Calculated properties

Pt₆FeMn (Fm3̄m) was studied in DFT-PBE, where its average volume per atom equals 15.0 Å^3/atom. Within PET-OMat-S (machine-learned potential), Rb₂Ge₂Br₃I₃ (Cm) is found to have an E_f of -1.06 eV atom⁻¹. Within PET-OMAD-S (machine-learned potential), Cu4InAu3Sn4 (P4mm) (+1.6% biaxial strain in the (001) plane, other dimensions held) is found to have an energy relative to the unstrained structure of 5.118 meV per atom and a direction-averaged in-plane stress σip (positive for tension) of 2.650 GPa. Within DFT-PBEsol, Ag₂H₂OSe (Pm) (+4.5% shear strain between [010] and [100]) is found to have an energy relative to the unstrained structure of 0.351 meV per atom and a shearing stress of 0.179 GPa. FeCo (R3̄m) (+1.5% uniaxial strain along [0001], other dimensions held) was studied in DFT-PBEsol (remark: doubtful), where its density of states within about 0.2 eV of the Fermi energy equals 1.206 states/eV per atom and its spin polarization around the Fermi energy equals -41.56 %. Experimentally, MnBi (P63/mmc) at ambient pressure has an ordered moment of 4.18 μB (for Mn, 10 K, neutron powder diffraction). Within DFT (LDA), manganese bismuth (P6₃/mmc) (at 1.5 GPa) is found to have a density of states within about 0.2 eV of the Fermi energy of 1.193 states/eV per atom, a mean magnitude of the group velocity on the Fermi surface of 2.717 10⁵ m/s, a spin polarization around the Fermi energy of -48.01 % and a largest on-site spin moment of 2.857 μB. Within GW (G0W0 from LDA), cubic cesium lead iodide is found to have a computed minimum direct band gap of 1.986 eV. Within DFT-PBE, SnGeSi2O8 (Pmmm) is found to have an electron effective mass of 0.30 m_e.